First-principles data

| compound | space group | theory | remark | formation energy per atom [eV/atom] | experimental value |
|---|---|---|---|---|---|
| SnGe3Si2N8 | R-3m | MS0 | - | -0.15 | - |
| Fe4Al3Ge | P4/mmm | RPA@PBEsol | doubtful: it includes the strain energy of another functional's geometry | -0.18 | - |
| D019 MoCo3 | P63/mmc | MACE-MPA-0 (machine-learned potential) | - | -0.04 | formation enthalpy = -21.2 kJ/mol (298 K, solid-electrolyte emf data) |
| orthorhombic ordered Sn0.75Si0.25 | Pmma, No. 51 | SevenNet-l3i5 (machine-learned potential) | - | 0.12 | - |
| monoclinic ZnSn2N | C2/m, No. 12 | DFT-LDA | - | 0.23 | - |
| triclinic Cd2Mg4Te3S3 | P1, No. 1 | r2SCAN meta-GGA | - | -1.10 | - |
| monoclinic InRb2CsBr4 | P2/m, No. 10 | DFT (PBEsol) | - | -1.56 | - |
| rhombohedral PdZr2N | R3m, No. 160 | PET-OMAD-S (machine-learned potential) | - | -1.24 | - |